{"compound": "Mg2LaNbN4", "space_group": "Pmn2_1", "system": "Pr at the La position (Pr(La)), substitution level 1/4", "method": "DFT (PBEsol)", "unit-cell edge length a [Å]": 7.370, "unit cell dimension b [Å]": 5.948, "lattice constant c [Å]": 5.379, "mean dopant–neighbour distance over the 4 closest atoms [Å]": 2.354, "relative variation of the volume per atom [%]": -0.600}
{"compound": "AuSn5Sb4", "space_group": "I4/mmm", "system": "(100) face, 6.4 Å thick film", "method": "DFT (PBEsol)", "work function Φ [eV]": 4.49}
{"compound": "CaLaZnIn", "space_group": "F-43m", "system": "(110) face, 10.7 Å thick film", "method": "DFT-LDA", "work function Φ [eV]": 3.52}
{"compound": "Pt3ZrTeSe7", "space_group": "P3m1", "system": "P at the Se position (P(Se)) (site 7 of 7), substitution level 1/21", "method": "GFN1-xTB (tight binding)", "remark": "doubtful: it relaxed to a cell whose proportions differ from the given one's by over 8%", "density of states within about 0.4 eV of the Fermi energy [states/eV per atom]": 0.647}
{"compound": "MgY8S4", "space_group": "C2/m", "system": "neutral Mg-on-Y antisite defect (Mg(Y)) (site 1 of 2), vs. pure elements, 26 atoms/cell", "method": "DFT-LDA", "remark": "doubtful: it includes the strain energy of another functional's geometry", "formation energy [eV]": 1.64}
{"compound": "Sc3Pd2", "space_group": "R-3", "system": "neutral Pd monovacancy (V(Pd)), scandium-rich, 30 atoms/cell", "method": "r2SCAN meta-GGA", "formation energy [eV]": 0.47}
{"compound": "LiVTiSe4", "space_group": "Cm", "system": "(010) surface, 3.5 Å film", "method": "HSE06 hybrid DFT", "net magnetic moment μ [μB/atom]": 0.29}
{"compound": "Sn2Si4C3Ge3", "space_group": "Pm", "system": "neutral Ge monovacancy (V(Ge)) (site 2 of 3), vs. pure elements, 24 atoms/cell", "method": "DFT (PBEsol)", "remark": "doubtful", "formation energy [eV]": 0.14}
{"compound": "LaInAl", "space_group": "P31m", "system": "Ag at the In position (Ag(In)), substitution level 1/9", "method": "MACE-MPA-0 (machine-learned potential)", "energy of substitution [eV]": 0.13}
{"compound": "BaInGe", "space_group": "P3m1", "system": "(11-20) face, 4.6 Å thick film", "method": "HSE06 hybrid DFT", "remark": "doubtful: it includes the strain energy of another functional's geometry", "surface formation energy [J/m2]": 0.63}
{"compound": "SrPdNiGa5", "space_group": "Imm2", "method": "r2SCAN meta-GGA", "density of states within about 0.2 eV of the Fermi energy [states/eV per atom]": 0.271}
{"compound": "ordered GeS1.5Se0.25Te0.25", "space_group": "R3m", "method": "DFT (PBEsol)", "D_calc [g/cm3]": 4.660, "nearest-neighbor distance averaged over all atoms [Å]": 2.454, "unit-cell edge length a [Å]": 7.165, "lattice constant c [Å]": 16.58, "average distance between Ge and its 6 nearest neighbours [Å]": 2.486}
{"compound": "ordered Hf0.5Ti1.5BiP", "space_group": "P3m1", "system": "(11-20) face, 7.3 Å thick film", "method": "DFT (PBEsol)", "density of states within about 0.2 eV of the Fermi energy [states/eV per atom]": 0.717}
{"compound": "KMgSbCl6", "space_group": "P312", "system": "(11-20) face, 10.0 Å thick film", "method": "HISS", "conduction band minimum below the vacuum level [eV]": 3.33}
{"compound": "cubic KTaO3", "method": "PBE0", "atomic volume [Å^3/atom]": 12.7, "measured": "volume = 12.69 Å³/atom (298 K, diffraction)"}
{"compound": "ordered Sn0.5Si1.5GeC", "space_group": "Fmm2", "system": "(110) face, 9.8 Å thick film", "method": "r2SCAN meta-GGA", "VBM depth below vacuum [eV]": 4.80}
{"compound": "NbRu2Cu", "space_group": "P4/mmm", "method": "r2SCAN meta-GGA", "density of states within about 0.4 eV of the Fermi energy [states/eV per atom]": 0.866}
{"compound": "Na3HoCl6", "space_group": "P21/c", "system": "(010) surface, 7.2 Å film", "method": "DFT (PBEsol)", "surface formation energy [J/m2]": 0.23}
{"compound": "ordered In0.5Ga1.5Se2Te", "space_group": "Cm", "system": "neutral Te monovacancy (V(Te)) (next to 1 Ga and 2 In), 30-site supercell", "method": "HISS", "theoretical largest energy gap near the Fermi level [eV]": 1.833, "theoretical HOMO-LUMO gap [eV]": 1.833}
{"compound": "Ba2FeTaO6", "space_group": "Fm-3m", "system": "Ni at the Fe position (Ni(Fe)), substitution level 1/4", "method": "r2SCAN+rVV10", "remark": "not the ground state", "energy of substitution [eV]": 2.12}
{"compound": "face-centered cubic Al", "system": "(001) face, 10.0 Å thick film", "method": "r2SCAN meta-GGA", "surface formation energy [J/m2]": 1.10, "measured": "Al (Fm-3m): mean surface energy = 1.14 J/m² (at 23-32% of melting temperature, possibly oxidized surface, void annealing)"}
{"compound": "In3Sb2", "space_group": "P-3m1", "system": "(10-10) face, 17.0 Å thick film", "method": "vdW-DF-cx", "remark": "doubtful: it includes the strain energy of another functional's geometry", "surface formation energy [J/m2]": 0.61}
{"compound": "Y8ZnAl2", "space_group": "P-1", "method": "BLYP", "density of states within about 0.4 eV of the Fermi energy [states/eV per atom]": 1.120}
{"compound": "wurtzite ZnS", "space_group": "P63mc", "system": "Ni substituting for Zn, 1 in 18", "method": "DD-RSH-CAM", "remark": "doubtful", "theoretical largest energy gap near the Fermi level [eV]": 3.136, "theoretical HOMO-LUMO gap [eV]": 3.136, "measured": "undoped ZnS (2H, P63mc): band gap = 3.91 eV (2 K, gap at Gamma)"}
{"compound": "Ti2Ga3", "space_group": "P4/m", "system": "(110) face, 17.6 Å thick film", "method": "DFT (PBEsol)", "density of states within about 0.2 eV of the Fermi energy [states/eV per atom]": 0.691}
{"compound": "RuPdGa2", "space_group": "Fm-3m", "method": "r2SCAN meta-GGA", "atomic volume [Å^3/atom]": 13.9}
{"compound": "La2Pd3NiGa2", "space_group": "P3m1", "system": "neutral Ga-on-Pd antisite defect (Ga(Pd)) (site 1 of 3), vs. pure elements, 32 atoms/cell", "method": "HSE06 hybrid DFT", "remark": "doubtful: it includes the strain energy of another functional's geometry", "formation energy [eV]": 1.00}
{"compound": "In3SeF7", "system": "isolated sheet", "method": "r2SCAN meta-GGA", "theoretical largest energy gap near the Fermi level [eV]": 3.579, "theoretical HOMO-LUMO gap [eV]": 3.579}
{"compound": "MgTi", "space_group": "P4/nmm", "system": "(101) face, 16.4 Å thick film", "method": "SCAN+rVV10", "remark": "doubtful: it includes the strain energy of another functional's geometry", "surface formation energy [J/m2]": 1.56}
{"compound": "ScNiCu", "space_group": "I4mm", "method": "DFT (PBEsol)", "remark": "without LO-TO splitting", "maximum zone-center phonon frequency (no LO-TO splitting) [cm^-1]": 266}
{"compound": "HfZr4N", "space_group": "P-1", "system": "(110) face, 3.7 Å thick film", "method": "PET-OMAD-S (machine-learned potential)", "surface formation energy [J/m2]": 1.84}
{"compound": "CsSiP2O7F", "space_group": "P2_1", "method": "r2SCAN meta-GGA", "theoretical largest energy gap near the Fermi level [eV]": 6.192, "theoretical HOMO-LUMO gap [eV]": 6.192}